DFT results

compound & space group & system & functional & remark & cell volume per atom [A^3/atom] & observed \\
\hline
Ba₂RuTaO₆ (barium ruthenium tantalum oxide) & P4/mmm & - & PET-OMat-S (machine-learned potential) & - & 14 & - \\
Li₄PCl & R3̄m & - & vdW-DF-cx & - & 19 & - \\
SnSi7C8 & P3m1 & - & DFT-r2SCAN & - & 11 & - \\
ordered Ba₀.₅Sr₀.₅TiO₃ & Fm3̄m & (001) biaxial strain, ε = -1.2% & DFT-PBEsol & - & 12 & - \\
HfSi₅Ge₆ & Cm & - & DFT-r2SCAN & - & 21 & - \\
HfTaN (hafnium tantalum nitride) & Pmn2₁ & Pmn21 site ordering, fraction of unlike pairs = 42% & MACE-MPA-0 (machine-learned potential) & - & 14 & - \\
Li₂SiO₃ & Cmc2₁ & (100) biaxial strain, ε = -2.4% & rigid-ion Morse (force field) & - & 10 & unstrained Li2SiO3 (Cmc21): volume = 9.84 Å³/atom (diffraction) \\
Ba₂FeTaO₆ (barium iron tantalum oxide) & P4/mmm & - & CHGNet 0.3.0 (machine-learned potential) & not the ground state & 14 & - \\